Cd(OH)2 (Cm): calculated and measured properties

Density: calculated: PBEsol 4.952 g/cm³; r²SCAN+rVV10 4.96 g/cm³; PBE+D3(BJ) 4.814 g/cm³; r²SCAN+D3 4.95 g/cm³; r2SCAN 4.87 g/cm³; r²SCAN+D4 4.93 g/cm³ | lab: 4.81 g/cm³ (γ, monoclinic Im, powder, directly measured density, not X-ray)
Volume: calculated: PBE+D3(BJ) 10.1 Å³/atom; MACE-MPA-0 (machine-learned potential) 10.49 Å³/atom; r²SCAN+D3 9.82 Å³/atom; PBEsol 9.778 Å³/atom; BEEF-vdW 10.84 Å³/atom; PET-OMAD-S (machine-learned potential) 9.79 Å³/atom; LDA 9.229 Å³/atom; r²SCAN+rVV10 9.8 Å³/atom; optB86b-vdW 10.05 Å³/atom; r2SCAN 9.98 Å³/atom; SevenNet-0+D3(BJ) (machine-learned potential) 10.04 Å³/atom; r²SCAN+D3(BJ)-ATM 9.868 Å³/atom; SevenNet-l3i5 (machine-learned potential) 10.46 Å³/atom; r²SCAN+D4 9.86 Å³/atom | lab: 9.85 Å³/atom (diffraction)